{"compound": "MgB12S6", "space_group": "R-3m", "system": "no spin", "method": "PBE", "volume [Å³ per atom]": 12.4}
{"compound": "Fe3VO6", "space_group": "R-3", "method": "r2SCAN+U", "volume [Å³ per atom]": 10.1}
{"compound": "CrV2O5", "space_group": "Cc", "method": "r²SCAN", "volume [Å³ per atom]": 10.1}
{"compound": "tantalum niobium nitride (Ta4Nb2N3)", "space_group": "#12", "method": "r²SCAN", "volume [Å³ per atom]": 13.3}
{"compound": "sodium thallium telluride (NaTlTe2)", "space_group": "#194", "method": "r2SCAN+rVV10", "volume [Å³ per atom]": 35.3}
{"compound": "lithium magnesium manganese oxide (LiMg6MnO8)", "space_group": "#123", "method": "r²SCAN", "volume [Å³ per atom]": 9.2}
{"compound": "cesium sodium beryllium chloride (CsNa2BeCl5)", "space_group": "#140", "method": "r2SCAN+rVV10", "volume [Å³ per atom]": 24.1}
{"compound": "YIr2B2", "space_group": "Fddd", "method": "PBE", "volume [Å³ per atom]": 14.7, "lab value": "volume = 14.40 Å³/atom (diffraction)"}
{"compound": "Pb2PaO4Cl", "space_group": "P4/mmm", "method": "PBE", "volume [Å³ per atom]": 17.7}
{"compound": "TiTcI2Cl6", "space_group": "Cmmm", "method": "r2SCAN+rVV10", "volume [Å³ per atom]": 28.2}
{"compound": "Cs3NiO2(O2)2", "space_group": "#15", "method": "r2SCAN+U", "volume [Å³ per atom]": 23.8}
{"compound": "lanthanum tin carbide (La5Sn3C)", "space_group": "#193", "method": "r²SCAN", "volume [Å³ per atom]": 30.6}